cubic ruthenium diselenide by PBE → formation enthalpy -0.42 eV per atom [experiment: formation enthalpy -0.558 eV/atom (298 K)]
cubic TcSi<sub>2</sub> [Fm-3m, cubic] by r2SCAN → formation enthalpy 0.05 eV per atom
Ba2CoTaO6 [No. 160] by r²SCAN+U → total magnetic moment per atom 0.00 μB per atom
monoclinic KLaGeS<sub>4</sub> [P2<sub>1</sub>, monoclinic] by r2SCAN → total magnetic moment per atom 0.00 μB per atom
tetragonal BaAu<sub>4</sub>Ga<sub>4</sub> [P4/mbm, tetragonal], NSP calculation by r2SCAN → volumetric mass density 10.23 g cm⁻³, cohesive energy 3.46 eV per atom, total density of states (TDOS) at E<sub>F</sub> 0.247 per eV per atom
perovskite cerium scandate by r²SCAN+U → largest atom-resolved magnetic moment 0.93 μ_B, saturation magnetisation μ_0M_s 0.00 T, energy of the lowest non-ferromagnetic order relative to the ferromagnetic state -1 meV per magnetic atom
β-yttrium disilicate by HSE06 → cell volume per atom 13.0 A^3/atom [experiment: volume 12.92 Å³/atom (280 K, diffraction)]
SrH2 [Fm-3m], gap: HSE06, wavelength: 589, thickness: 500 by r²SCAN with independent particles and HSE06's gap, at 589 nm → refractive index at 589 nm (for photon energies below the direct gap) 1.83, double refraction at 589 nm (if that is longer than the direct-gap wavelength) 0.000
tetragonal Hf<sub>2</sub>CuBr [P4/nmm, tetragonal] by PBE → volumetric mass density 9.64 g cm⁻³, ΔE vs. competing phases 218 meV/atom, cohesive energy 4.77 eV per atom, total density of states (TDOS) at E<sub>F</sub> 0.90 per eV per atom
hexagonal TiBeC [P-6m2, hexagonal] by r2SCAN → total magnetic moment per atom 0.00 μB per atom
tetragonal potassium azide (KN<sub>3</sub>) [P4/mmm, tetragonal] by PBEsol, on the structure from r²SCAN+rVV10, of the electrons alone → PBEsol refractive index 1.580, PBEsol birefringence 0.421 [experiment: KN3 (I4/mcm): size of the birefringence 0.14 (at 589 nm, approximate value)]
rhombohedral palladium(II) chloride (PdCl<sub>2</sub>) [R-3m, rhombohedral] by r²SCAN+rVV10 → total magnetic moment per atom 0.00 μB per atom
K4BeSb2 [R-3m] by r2SCAN → formation enthalpy -0.50 eV per atom
tetragonal RbCuHgTe<sub>2</sub> [I-4m2, tetragonal] by HSEsol → cell volume per atom 29.7 A^3/atom
monoclinic Pb<sub>2</sub>(C<sub>2</sub>O<sub>4</sub>)Cl<sub>2</sub> [C2/m, monoclinic] by HSE06 → calculated E<sub>gap</sub> 4.14 eV
orthorhombic potassium tantalate (KTaO<sub>3</sub>) [Ima2, orthorhombic], compare: structure by LDA → V<sub>LDA</sub> 14.98 A^3/atom, E<sub>f</sub> (LDA) -2.906 eV per atom [experiment: KTaO3 (Pm-3m): volume 12.69 Å³/atom (298 K, diffraction); KTaO3 (perovskite, Pm-3m): formation enthalpy -1408 kJ/mol (powder, calorimetry)]
monoclinic Sr<sub>2</sub>SiSe<sub>4</sub> [P2<sub>1</sub>/m, monoclinic] by r2SCAN → cell volume per atom 28.1 A^3/atom
BaTlSn [P63/mmc] by r2SCAN → formation enthalpy -0.61 eV per atom
orthorhombic HIO [Pnma, orthorhombic] by r²SCAN+D4 → total magnetic moment per atom 0.00 μB per atom
orthorhombic UCoNi [Imma, orthorhombic] by r2SCAN → shear modulus G 67 GPa, E-modulus 179 GPa
La3Rh2Si3 [Cmcm] by r2SCAN → cell volume per atom 22.4 A^3/atom
hexagonal Sc<sub>2</sub>Zr<sub>3</sub>Pt<sub>3</sub> [P6<sub>3</sub>/mcm, hexagonal] by r2SCAN → total magnetic moment per atom 0.00 μB per atom
FeOF [Pmn21] by r2SCAN → total magnetic moment per atom 0.00 μB per atom
tetragonal K<sub>2</sub>Ti<sub>2</sub>Bi<sub>2</sub>O [I4/mmm, tetragonal] by r2SCAN → formation enthalpy -1.08 eV per atom